Calculated properties

alpha-Ta2C in P-3m1, ε_biax = -3.6% in the (0001) plane | DFT (PBEsol) (remark: without LO-TO splitting) | highest Γ-point phonon frequency 711 cm⁻¹
hexagonal TaMoN2 in P-6m2 | r2SCAN meta-GGA (remark: without LO-TO splitting) | highest Γ-point phonon frequency 586 cm⁻¹
cubic VRuSi in F-43m | r2SCAN meta-GGA (remark: without LO-TO splitting) | highest Γ-point phonon frequency 283 cm⁻¹
hexagonal TaN in P6_3/mmc | DFT (PBEsol) (remark: without LO-TO splitting) | highest Γ-point phonon frequency 674 cm⁻¹
NiAs-type SnCu, at 4 GPa | DFT (PBEsol) (remark: without LO-TO splitting) | highest Γ-point phonon frequency 259 cm⁻¹
monoclinic TiAl in P2/m | DFT (PBEsol) (remark: without LO-TO splitting) | highest Γ-point phonon frequency 351 cm⁻¹
trigonal Ga3AlP4 in P3m1 | PET-OMAD-S (machine-learned potential) (remark: without LO-TO splitting) | highest Γ-point phonon frequency 434 cm⁻¹
fluorite-type NbH2 in Fm-3m, -1.2% uniaxial strain along [001] | DFT (PBEsol) (remark: without LO-TO splitting) | highest Γ-point phonon frequency 1306 cm⁻¹
AuPd2Sn in P-6m2 | DFT (PBEsol) (remark: doubtful: it relaxed to a cell whose proportions differ from the given one's by over 8%; without LO-TO splitting) | highest Γ-point phonon frequency 221 cm⁻¹
rock-salt ScBi | PET-OMAD-S (machine-learned potential) (remark: without LO-TO splitting) | highest Γ-point phonon frequency 194 cm⁻¹
hexagonal Ta2NbN3 in P-6m2 | PET-OMAD-S (machine-learned potential) (remark: without LO-TO splitting) | highest Γ-point phonon frequency 604 cm⁻¹
hexagonal close-packed Zr, at 6 GPa | EAM (force field) (remark: without LO-TO splitting) | highest Γ-point phonon frequency 188 cm⁻¹
tetragonal CaNi2Ge2 in I4/mmm | DFT (PBEsol) (remark: without LO-TO splitting) | highest Γ-point phonon frequency 263 cm⁻¹
rhombohedral LuBS3 in R-3c | PET-OMAD-S (machine-learned potential) (remark: without LO-TO splitting) | highest Γ-point phonon frequency 828 cm⁻¹
tetragonal PdMg in P4/mmm | DFT (PBEsol) (remark: without LO-TO splitting) | highest Γ-point phonon frequency 258 cm⁻¹
trigonal Rb2PtC2 in P-3m1, ε_biax = -1.5% in the (0001) plane | DFT (PBEsol) (remark: without LO-TO splitting) | highest Γ-point phonon frequency 1797 cm⁻¹; vs experimental value: unstrained Rb2PtC2 (P-3m1): highest zone-centre phonon = 1833 cm⁻¹ (powder, Raman)